GGA-PBE predicts that a neutral carbon-on-aluminum antisite defect (next to 1 C and 3 N) in Al$_{6}$C$_{3}$N$_{2}$ [R$\bar{3}$m] (33-atom cell) has a mean outward relaxation of the nearest neighbours around the defect of 0.028 Å and a maximum host-atom displacement of 0.486 Å.
HSEsol predicts that a neutral phosphorus-on-aluminum antisite defect (next to 4 As) in Al$_{3}$InPAs$_{3}$ [Amm2] (32-atom cell) has a calculated largest E$_{g}$ near the Fermi energy of 0.595 eV and a calculated HOMO-LUMO gap of 0.270 eV.
GGA-PBEsol predicts that Sn2GeSi9 [P31m] has a calculated HOMO-LUMO gap of 0.071 eV.
r2SCAN+rVV10 predicts that a sheet of In4Se3S [Cm] (2 layers) (remark: doubtful) has a conduction band minimum below the vacuum level of 4.41 eV.
MACE-MPA-0+D3(BJ) (machine-learned potential) gives HfTiZr2O8 [C222] a G$_{VRH}$ of 39.45 GPa, a VRH-averaged elastic modulus E of 109.6 GPa and a mixing energy relative to HfZrO$_{4}$ and TiZrO$_{4}$ in the I$\bar{4}$m2 structure of 1.678 meV per atom.
GGA-PBE gives the (100) face of RbNiFeAs$_{2}$ (rubidium nickel iron arsenide) [I$\bar{4}$m2] (7.6 Å film) (remark: doubtful) a surface energy of 0.77 J m⁻².
GGA-PBE predicts that a neutral vacant niobium site (site 1 of 2) in HfNb$_{2}$VC$_{4}$ (hafnium niobium vanadium carbide) [R3m] (32-atom cell) has a mean outward relaxation of the nearest neighbours around the defect of 0.017 Å and a maximum host-atom displacement of 0.097 Å.
SevenNet-l3i5 (machine-learned potential) gives wolframite NiWO$_{4}$ a mean atomic volume of 11.2 Å^3/atom. As measured, NiWO4 (P2/c) has a volume of 10.65 Å³/atom (diffraction).